Simulation summary

Within PBE0@PBE, AlBNP [#160] (+4.5% shear strain between [1-100] and [0001]) is found to have a calculated energy band gap of 1.89 eV. Within GGA-PBEsol, PtRu3 [Pmmm] is found to have a density of electronic states g(E) within roughly 0.2 eV on either side of the Fermi level of 1.017 states/eV per atom, an average Fermi velocity of 4.800 10⁵ m/s, an intraband plasma frequency ωp (isotropic average) of 8.095 eV and a direction-averaged ρλ of 4.564 10⁻¹⁶ Ω m². the nickel hydride NiH [#225] was studied in GGA-PBEsol, where its density of electronic states g(E) within roughly 0.2 eV on either side of the Fermi level equals 0.392 states/eV per atom, its average Fermi velocity equals 4.313 10⁵ m/s, its arithmetic mean of the Voigt and Reuss shear moduli equals 76.58 GPa, its VRH Young's modulus equals 206.2 GPa, its elastic stiffness constant C11 equals 313.6 GPa and its elastic stiffness constant C12 equals 178.4 GPa. Within GGA-PBEsol, LiAgSb2 [P4/nmm] is found to have a ΔHf of -0.16 eV per atom. the zirconium platinum germanide ZrPtGe [#216] was studied in DFT-LDA, where its V/N equals 18.8 Å3/atom. Measurements on ZrPtGe (Pnma) find a volume of 16.91 Å³/atom (295 K, diffraction). cristobalite-type BAsO4 (+0.5% biaxial strain in the (001) plane) was studied in MACE-MPA-0 (machine-learned potential), where its strain energy Es equals 0.121 meV atom⁻¹ and its average of the two in-plane principal stresses (tension taken as positive) equals 0.308 GPa. RuO2 [P42/mnm] (+1% uniaxial strain along [001], other dimensions held) was studied in DFT-LDA, where its density of electronic states g(E) within roughly 0.2 eV on either side of the Fermi level equals 0.558 states/eV per atom, its strain energy Es equals 1.645 meV atom⁻¹ and its axial stress under uniaxial loading (tensile positive) equals 6.115 GPa. Within GGA-PBEsol, the cadmium zirconium oxide CdZrO3 [#148] (remark: doubtful) is found to have an orientationally averaged effective hole mass (harmonic average) of 1.671 m₀.